DFT results

crystal & space group & case & functional & remark & result & expt. \\
\hline
Sc3Zr & P4/mmm & - & GGA-PBEsol & - & average DOS within approximately ±0.2 eV of the Fermi level 1.502 states/eV per atom; ⟨vF⟩ 2.306 10⁵ m/s; GH 30.85 GPa; Young's modulus E in the Hill approximation 79.62 GPa; single-crystal elastic constant C11 115.9 GPa; single-crystal elastic constant C12 22.40 GPa & - \\
BeCdGeS4 & I-4 & - & r²SCAN & - & average high-frequency dielectric constant 5.605; n∞ (orientational average) 2.368; birefringence (ne − no) -0.031 & - \\
B2 AlCo & Pm-3m & - & GGA-PBEsol & - & average DOS within approximately ±0.2 eV of the Fermi level 0.481 states/eV per atom; ⟨vF⟩ 3.087 10⁵ m/s & - \\
CuYOTe & P4/nmm & - & LDA (VWN) & doubtful & reciprocal of the direction-averaged inverse hole effective mass 0.394 m₀ & - \\
SnPbSi2O8 & P2/m & - & RS-DDH & - & calculated bandgap energy 2.9 eV & - \\
ordered Ge0.5Si2.5C & Amm2 & - & r²SCAN & - & volume per atom 15 Å³/atom & - \\
ordered Sn0.5Ge0.5P & I-42d & - & r²SCAN & - & formation energy from the elements 0.2 eV per atom & - \\
ordered HgGaS1.5Te0.5 & P3m1 & at 1 GPa & DFT-LDA & - & lowest zone-center optical phonon frequency (negative if imaginary) 10.23 cm-1 & - \\
ordered Hf0.5Zr0.5Ge & R-3m & - & GGA-PBEsol & - & single-crystal elastic constant C13 106.3 GPa; single-crystal elastic constant C33 152.3 GPa; single-crystal elastic constant C44 93.38 GPa; unscreened plasma energy averaged over polarisation directions 2.700 eV; in-plane Drude plasma frequency 2.648 eV; ωp ∥ c 2.800 eV & - \\
Sr2Ir2GaSn & P4mm & - & GGA-PBEsol & - & bulk resistivity at room temperature 51 μΩ·cm & - \\
AuLiO2 & C2/m & - & GGA-PBEsol & without LO-TO splitting & highest Γ-point phonon frequency 566 cm-1 & - \\
AlMn2Ge & I4mm & - & OFR2 & - & formation energy from the elements -0.2 eV per atom & - \\
Cd4ZnSTe4 & Cm & - & Stillinger-Weber (force field) & - & bulk modulus K 48 GPa & - \\
TiV & Cmmm & on the lattice of TiNb & r²SCAN & - & average DOS within approximately ±0.2 eV of the Fermi level 0.792 states/eV per atom; ⟨vF⟩ 2.793 10⁵ m/s; spin polarization P close to the Fermi level -69.84 %; largest on-site spin moment 2.158 Bohr magnetons & - \\
Si4GePt3 & R3 & - & BLYP & doubtful: it includes the strain energy of another functional's geometry & formation energy from the elements 0.0 eV per atom & - \\
ZrAlSiN & P63mc & - & HISS & - & average DOS within approximately ±0.2 eV of the Fermi level 0.453 states/eV per atom & - \\
Pb2Cu2ScCa & P-3m1 & - & DFT-LDA & - & average DOS within approximately ±0.2 eV of the Fermi level 0.479 states/eV per atom & - \\
ε-SnCu3 & Pmmn & - & r²SCAN & - & a-axis length 4.280 Å; lattice constant b 5.477 Å; unit-cell parameter c 4.788 Å; crystallographic density Dx 9.153 g/cm^3; mean nearest-neighbour (NN) spacing 2.609 Å; shortest bond length from Cu to its first coordination sphere 2.578 Å & a = 4.32, b = 5.49, c = 4.74 Å (diffraction, on the paper's own axes), density 8.9 g/cm³ (orthorhombic Cu3Ti type) \\
Al2GaBSb4 & P3m1 & - & r2SCAN-L & - & formation energy from the elements 0.0 eV per atom & - \\
TiCo2Ge & Fm-3m & +2% biaxial strain in the (110) plane, other dimensions held & vdW-DF-cx & - & average DOS within approximately ±0.2 eV of the Fermi level 0.626 states/eV per atom; ⟨vF⟩ 2.034 10⁵ m/s; spin polarization P close to the Fermi level -7.60 %; largest on-site spin moment 0.901 Bohr magnetons & - \\
ordered Ga0.5Al1.5BSb3 & P3m1 & - & GGA-PBEsol & - & calculated bandgap energy 0.0 eV & - \\
In4GaAsBi4 & R3m & - & GGA-PBEsol & doubtful; metallic, and in good metals electrons carry most of the heat; the lattice part leaves out scattering by electrons, so may be too high & mean phonon thermal conductivity κph at a temperature of 300 K 2.018 W m⁻¹ K⁻¹; κph ∥ c at room temperature 1.324 W m⁻¹ K⁻¹; lattice thermal conductivity (κxx + κyy + κzz)/3 at room temperature with one isotope per element 2.020 W m⁻¹ K⁻¹ & - \\
ScOCl & Pmmn & - & M06-2X & - & calculated bandgap energy 8.9 eV & - \\
Mo2VS5Se & P3m1 & on the lattice of WMo2S5Se & vdW-DF2 & - & average DOS within approximately ±0.2 eV of the Fermi level 0.211 states/eV per atom; spin polarization P close to the Fermi level -68.46 %; largest on-site spin moment 0.910 Bohr magnetons & - \\